DFT results

* strontium rhodium arsenide (SrRh6As4) in P-6m2, hexagonal, (20-21) slab: RPBE RPBE Ead(CO) -2.13 eV
* praseodymium uranium nitride (Pr2UN3) in C2/m, monoclinic: r²SCAN+rVV10 G-modulus 95 GPa, Young modulus 239 GPa
* Fe2P-type Pt2Ge: r²SCAN heat of formation -0.36 eV/atom
* zinc cobalt iron oxide (ZnCoFe4O8) in R3m, rhombohedral: r²SCAN+U G-modulus 73 GPa, Young modulus 193 GPa [expt.: Co0.5Zn0.5Fe2O4 (alloy, Fd-3m): Young's modulus = 164 GPa (polycrystal, sintered, measured density 5.19 g/cm3)]
* BaZn(CO3)2 in R-3, rhombohedral: r²SCAN+rVV10 calculated energy gap 4.48 eV
* calcium scandium titanium selenide (Ca7Sc16TiSe32) in C2/m, monoclinic: HSEsol D_calc 4.35 g/cm3, E_hull (compound itself excluded from the hull) 18 meV/atom
* Ag-Ga compound Ag5Ga2 in C2/c, monoclinic, (0 1 0) slab: r²SCAN surface energy γ 0.74 J/m2
* ytterbium vanadium oxide (YbV4O8) in P2_1/c, monoclinic: r²SCAN atomic volume 10.7 Å³ per atom [expt.: volume = 10.68 Å³/atom (8 K, diffraction)]